Calculated properties

We ran r2SCAN on the (211) surface of ThNi2Sn2 (space group P4/nmm) (no spin) and found that its work function is 4.0 eV.
We ran r2SCAN on a (331) slab of Ir6Sc2B (space group Fm-3m, cubic) and found that its work function is 4.5 eV.
When LiCuHfSe3 (space group Pnma) is calculated with r2SCAN, the D_calc is 6.51 g/cc, the energy relative to competing phases is 4 meV/atom and the cohesive energy of the solid is 4.42 eV/atom.
When Nb5C4N (space group I4/m, tetragonal) is calculated with r2SCAN, the formation enthalpy is -0.8 eV/atom.
When GdNa3I3Cl3 (space group R3, rhombohedral) is calculated with r2SCAN+rVV10, the formation enthalpy is -1.9 eV/atom.
When AgSrTeF (space group P4/nmm, tetragonal) is calculated with r2SCAN+rVV10, the (001) surface energy (lowest-energy termination) is 0.588 J m-2 and the work function Φ of the (001) surface (lowest-energy termination) is 5.60 eV.
We ran HSE06 on ordered Cd0.5Zn0.5Se (space group P-4m2, tetragonal) and found that its theoretical band gap is 1.8 eV. In the lab, Cd0.5Zn0.5Se (alloy, F-43m) shows a band gap of 2.1 eV (experimental value quoted from Adachi's 2009 compilation).
We ran GW (G0W0@r2SCAN) on Al2Ca4Si2O11 (space group C2, monoclinic) and found that its theoretical band gap is 7.8 eV.
When CsSbTe2 (space group R-3m, rhombohedral) is calculated with HSE06, the theoretical direct gap Eg^dir is 1.67 eV and the theoretical Eg^SOC is 0.97 eV.
We ran r2SCAN on YMgAg (space group P-62m) and found that its shear modulus of elasticity is 21 GPa and its modulus of elasticity is 56 GPa.
When FeNbB (space group P-62m, hexagonal) is calculated with r2SCAN, the shear modulus of elasticity is 169 GPa and the modulus of elasticity is 410 GPa.
We ran r2SCAN on ZrMgN2 (space group P6_3/mmc, hexagonal) and found that its mean atomic volume is 11 Å³ per atom.